crystal; symmetry; system; method; result; measured
zinc-blende HgSe; -; (111)-plane biaxial strain: -1.2%; PBEsol+D3(BJ)-ATM; volume 27.7 Å³ per atom; unstrained HgSe (F-43m): volume = 28.15 Å³/atom (diffraction)
Ag4 Au1 Mn1 O5; Cmcm; -; PBE+U; "lattice constant a 10.62 Å; lattice constant b 5.905 Å; lattice constant c 10.41 Å"; -